Computed values

U-Ir-Sn compound U<sub>2</sub>Ir<sub>2</sub>Sn (P4/mbm, tetragonal), In<sub>Sn</sub> center, 25% In
functional: hybrid DFT (HSE06)
remark: doubtful
cell spin magnetic moment: 16.97 μ_B

BaPdO3 (C2/m)
functional: MACE-MPA-0+D3(BJ) (machine-learned potential)
average volume per atom: 15.1 Å^3/atom

tetrataenite (NiFe)
functional: WC
near-Fermi-level density of states (DOS, window half-width ≈ 0.4 eV): 0.767 states/eV per atom
spin polarization P close to the Fermi level: -32.26 %
largest local magnetic moment (spin contribution): 2.624 μ_B
lab value: NiFe (alloy, Fm-3m): ordered moment = 2.6 μB (for Fe, neutron diffuse scattering)

palladium niobium sulfide PdNb<sub>2</sub>S<sub>6</sub> (C2/m, monoclinic)
functional: HSE06+D3(BJ)
near-Fermi-level density of states (DOS, window half-width ≈ 0.4 eV): 0.080 states/eV per atom

Li2 Pb1 S2 Se2 Sn1 (C2, monoclinic), neutral v<sub>S</sub> center, 32-atom cell
functional: DFT (PBEsol)
calculated widest DOS gap near the Fermi level E<sub>F</sub>: 1.513 eV
calculated gap between the highest occupied and lowest unoccupied levels: 1.513 eV

Ba2ScSnO6 (Fm-3m), In substituting for Sn, 1 in 4
functional: hybrid DFT (HSE06)
near-Fermi-level density of states (DOS, window half-width ≈ 0.4 eV): 0.600 states/eV per atom

VRuRhZn (F-43m), (110) surface, 8.4 Å film
functional: DFT (r2SCAN)
work function φ: 4.75 eV

As2 Hf4 P1 Sb1 (P-6m2, hexagonal), (11-20)-oriented surface, 3.8 Å film
functional: DFT (PBEsol)
surface energy: 1.18 J/m²

TiCo2Pt (P42/mmc), neutral Pt-on-Ti antisite, 32-atom cell
functional: DFT (r2SCAN)
remark: doubtful
near-Fermi-level density of states (DOS, window half-width ≈ 0.4 eV): 0.545 states/eV per atom
spin polarization P close to the Fermi level: -71.87 %
cell spin magnetic moment: 17.89 μ_B
largest local magnetic moment (spin contribution): 1.617 μ_B

cesium tin antimonide Cs<sub>2</sub>SnSb<sub>2</sub> (C2/c, monoclinic), Si<sub>Sb</sub> center, 1 in 12
functional: DFT (PBEsol)
cell spin magnetic moment: 1 μ_B
largest local magnetic moment (spin contribution): 0.312 μ_B

nickel indium telluride Ni<sub>5</sub>InTe (P4/mmm, tetragonal), neutral v<sub>Te</sub> center, 28-atom cell, from the pure elements
functional: r²SCAN+SOC
remark: doubtful: it includes the strain energy of another functional's geometry
E<sub>form</sub>: 3.26 eV

FeSn2 (I4/mcm)
functional: PBEsol+SOC
remark: not the ground state
near-Fermi-level density of states (DOS, window half-width ≈ 0.4 eV): 0.668 states/eV per atom
largest local magnetic moment (spin contribution): 1.820 μ_B
maximum magnitude of the site-projected orbital moment: 0.056 μ_B
lab value: ordered moment = 1.7 μB (for Fe, at 5 K)

hafnium zinc silicide Hf<sub>2</sub>ZnSi (P2<sub>1</sub>/m, monoclinic)
functional: PET-MAD-S 1.6 (machine-learned potential)
compression modulus: 126 GPa

Rh-Ag-Au compound RhAg<sub>2</sub>Au<sub>6</sub> (Immm, orthorhombic)
functional: DFT (r2SCAN)
mean interatomic distance between silver and its 12 nearest neighbouring atoms: 2.895 Å

Ta3Cu2 (Fmmm)
functional: DFT (r2SCAN)
crystallographic density D<sub>x</sub>: 14.25 g/cm³
⟨d<sub>NN</sub>⟩: 2.679 Å
mean interatomic distance between copper and its 14 nearest neighbouring atoms: 2.866 Å

zirconium niobium vanadium nitride ZrNb<sub>2</sub>VN<sub>4</sub> (Pmm2, orthorhombic)
functional: DFT (PBEsol)
compression modulus: 312 GPa